Simulation summary

| formula | symmetry | system | method | volume [Å^3/atom] | measured |
|---|---|---|---|---|---|
| Al2PAs | P-4m2 | at 1 GPa | PET-MAD-S 1.6+D3(BJ) (machine-learned potential) | 21.1 | - |
| Ag4Sn2SeS3Te2 | P1 | - | SevenNet-0+D3(BJ) (machine-learned potential) | 27.4 | - |
| CaCdOTe | P63mc | - | MACE-MPA-0+D3(BJ) (machine-learned potential) | 23.2 | - |
| WAlS4 | Cmmm | - | r²SCAN+SOC | 19.0 | - |
| CdAg2SnS4 | I-4 | - | r2SCAN | 24.6 | - |
| tetragonal CsAgSe | P4/nmm, No. 129 | - | r²SCAN+SOC | 30.9 | - |
| monoclinic Ba₂SrCu₃O₆ | C2/m, No. 12 | - | MACE-MPA-0 (machine-learned potential) | 15.0 | - |
| tetragonal NbMoAl₆ | P4/mmm, No. 123 | - | MACE-MPA-0 (machine-learned potential) | 15.0 | - |
| hexagonal SnZnSe₂ | P6₃mc, No. 186 | - | vdW-DF2 | 32.1 | - |
| cubic SrHfF₆ | Fm3̄m, No. 225 | - | SevenNet-l3i5 (machine-learned potential) | 21.8 | SrHfF6 (P21/c): volume 15.94 Å³/atom (293 K, diffraction) |
| trigonal Mg₂Pd₃Sb | P3̄m1, No. 164 | - | PBEsol+SOC | 16.3 | - |
| rhombohedral ordered Sn₂.₅Si₀.₅Pb₂ | R3m, No. 160 | - | PBEsol+D3(BJ) | 34.5 | - |